Computed values

compound	symmetry	case	measured	theory	remark	result
CdGa2SnAs4	I-42m	-	-	MACE-MPA-0 (machine-learned potential)	-	lowest optical phonon at the zone centre (negative if imaginary) 52.61 cm⁻¹
2H delafossite AuAlO$_{2}$	-	-	-	MACE-MPA-0 (machine-learned potential)	-	volume 11.5 Å³ per atom
Sn$_{2}$Si$_{7}$C	R3m	-1.5% biaxial strain in the (0001) plane	-	r2SCAN	-	density of states within about 0.2 eV of the Fermi level 0.104 states/eV per atom; energy relative to the unstrained cell 5.714 meV/atom; mean in-plane stress, positive in tension -2.897 GPa
MgZr$_{3}$N (magnesium zirconium nitride)	Pmmm	at 4 GPa	-	HSE06	-	lowest optical phonon at the zone centre (negative if imaginary) 150.2 cm⁻¹
KCa$_{2}$InI$_{6}$ (potassium calcium indium iodide)	R3	-	-	PBEsol	-	static dielectric constant 8.7
WZn	P21/m	-	-	r2SCAN	-	density 13.94 g/cm³; mean distance to the nearest neighbour 2.553 Å; lattice constant a 2.722 Å; lattice constant b 4.292 Å; lattice constant c 5.141 Å; β of the conventional cell 98.78 °
SnGe$_{4}$C	I$\bar{4}$m2	+1.5% biaxial strain in the (001) plane, other dimensions held	-	PBEsol	doubtful: the average over energy may be far from the value at the Fermi level itself, and can even change the other way	density of states within about 0.2 eV of the Fermi level 0.252 states/eV per atom
ilmenite-type ZnGeO3	R-3	+3% biaxial strain in the (11-20) plane, other dimensions held	-	r2SCAN	without LO-TO splitting	highest zone-center phonon frequency 673 cm⁻¹
intermetallic MoFeCoPb	F$\bar{4}$3m	-	-	LDA	-	formation energy 0.45 eV per atom
BaTl$_{2}$S$_{2}$Se$_{2}$	Cccm	-	-	MACE-MPA-0 (machine-learned potential)	-	lowest optical phonon at the zone centre (negative if imaginary) 25.00 cm⁻¹
ordered CaS$_{0.25}$Se$_{0.75}$	Cmmm	-1.2% biaxial strain in the (001) plane	-	r2SCAN	without LO-TO splitting	highest zone-center phonon frequency 272 cm⁻¹
CaAl$_{2}$C$_{2}$ (calcium aluminum carbide)	P$\bar{3}$m1	-	-	mBEEF	-	volume 13.0 Å³ per atom
ordered Ga$_{0.5}$Al$_{0.5}$N	Cm	+2.25% uniaxial strain along [100]	-	SevenNet-l3i5 (machine-learned potential)	-	energy relative to the unstrained cell 4.545 meV/atom; uniaxial stress, positive in tension 5.800 GPa
intermetallic Ti$_{4}$Fe	I4/m	-	-	PBEsol	-	density of states within about 0.2 eV of the Fermi level 1.298 states/eV per atom
CsGaSe$_{2}$ (cesium gallium selenide)	C2/c	at 2 GPa	-	r2SCAN	-	computed smallest direct gap 3.120 eV
KMg$_{2}$Cd$_{2}$Sb$_{3}$ (potassium magnesium cadmium antimonide)	R$\bar{3}$m	-	-	r2SCAN	-	formation energy -0.46 eV per atom
CsCu$_{4}$P$_{3}$ (cesium copper phosphide)	R$\bar{3}$m	-	-	r2SCAN	-	lowest optical phonon at the zone centre (negative if imaginary) 51.25 cm⁻¹
beryllium dibromide (BeBr$_{2}$)	Ibam	-	-	rev-vdW-DF2	-	computed smallest direct gap 5.253 eV
caesium tellurate (Cs$_{2}$TeO$_{4}$)	I$\bar{4}$2m	on the lattice of Rb2TeO4	-	HSE06	-	computed band gap 4.96 eV
SrTiP2O8	P-3	-	-	HISS+SOC	-	bulk modulus 47 GPa
Sr$_{2}$Si$_{2}$AsP$_{3}$	C2	-	-	PBEsol	doubtful	mean electronic relative permittivity 10.50; long-wavelength refractive index (mean over directions) 3.240
Cd$_{3}$Zn$_{2}$S$_{4}$Se	R3m	-1.5% uniaxial strain along [11-20]	-	r2SCAN+D3(BJ)-ATM	-	volume 23.2 Å³ per atom
lanthanum orthoniobate (LaNbO$_{4}$)	P2/c	on the lattice of LuNbO4	unstrained LaNbO4 (C2/c): refractive index = 2.105 (at 589 nm, middle principal value)	HSE06+BSE	doubtful	binding energy of the lowest direct exciton 0.812 eV; refractive index at 589 nm with excitons 2.303
intermetallic Y$_{2}$NiZn	P4/mmm	-	-	optB86b-vdW	-	density of states within about 0.2 eV of the Fermi level 0.612 states/eV per atom; mean Fermi velocity 4.630 10⁵ m/s
AlLaAg2	R-3m	-	-	HSE06	-	elastic constant C13 55.25 GPa; elastic constant C33 59.07 GPa; elastic constant C44 32.40 GPa; Poisson's ratio (Hill average) 0.328; longitudinal speed of sound in a polycrystal 3.742 km/s; transverse speed of sound in a polycrystal 1.895 km/s
γ-TiCu	-	+1.2% biaxial strain in the (100) plane	unstrained TiCu (P4/nmm): volume = 14.22 Å³/atom (diffraction)	r2SCAN	-	volume 14.2 Å³ per atom
Sr3Be3SbAs2H3	R3	-	-	PBEsol+D3(BJ)	-	hole mass (harmonic mean over directions) 0.940 m_e
In6AlAs6Sb	R3m	-	-	r2SCAN	-	volume 28.6 Å³ per atom
Cs2SeSO5	P1	-	-	r2SCAN+rVV10	-	volume 23.1 Å³ per atom
LaZrBiO6	P312	-	-	SevenNet-l3i5 (machine-learned potential)	-	lowest optical phonon at the zone centre (negative if imaginary) 81.04 cm⁻¹
WNbGeSi3	Cm	-	-	PET-OMAD-S (machine-learned potential)	without LO-TO splitting	highest zone-center phonon frequency 368 cm⁻¹
RbTaSe2	P-6m2	-	-	GW (G0W0 from HSE06)	-	computed band gap 1.03 eV